{"compound": "K3ClI2", "space_group": "P-3m1", "system": "-2.4% biaxial strain in the (11-20) plane", "method": "r²SCAN", "lattice parameter a [Å]": 4.755, "c [Å]": 11.57, "mass per unit volume [g/cc]": 2.917, "average nearest-neighbor distance ⟨d_NN⟩ [Å]": 3.286, "smallest first-neighbour distance of potassium [Å]": 3.141, "largest K–ligand distance in the first coordination shell [Å]": 3.494}
{"compound": "GeBi₂Te₄", "system": "2D slab, in-plane strain: +1.5%, biaxial", "method": "DFT-LDA", "remark": "doubtful", "conduction band minimum below the vacuum level [eV]": 5.29}
{"compound": "MnN₂O₆", "space_group": "Pa3̄, cubic", "system": "+2% strain applied along the [111] axis", "method": "GGA-PBE", "maximum site-projected spin moment [μB]": 4.843}
{"compound": "ThZn₄C₄", "space_group": "I4/m, tetragonal", "method": "r²SCAN", "D(E) averaged from about 0.2 eV below to about 0.2 eV above E_F [states/eV per atom]": 0.743}
{"compound": "PtSn4-type IrSn₄", "system": "(001) in-plane biaxial strain of +1.5%", "method": "r²SCAN", "D(E) averaged from about 0.2 eV below to about 0.2 eV above E_F [states/eV per atom]": 0.350, "average of the two in-plane principal stresses (tension taken as positive) [GPa]": 2.235}
{"compound": "Ba₄Sb₂O", "space_group": "I4/mmm, tetragonal", "system": "in the unit cell of Sr₄Sb₂O", "method": "GGA-PBEsol", "average nearest-neighbor distance ⟨d_NN⟩ [Å]": 2.820, "average distance from the Ba site to the atoms in its nearest-neighbour shell [Å]": 2.617}
{"compound": "α-tin(II) selenide", "system": "(100) in-plane biaxial strain of -2.4%", "method": "DFT-LDA", "volume [A^3/atom]": 24.7, "experiment": "unstrained SnSe (Fm-3m): volume = 27.27 Å³/atom (diffraction)"}
{"compound": "In₂SeS", "space_group": "R3m, rhombohedral", "method": "optB88-vdW", "remark": "doubtful: the gap is so narrow that the bands may be inverted", "conduction-band effective mass [m₀]": 0.08}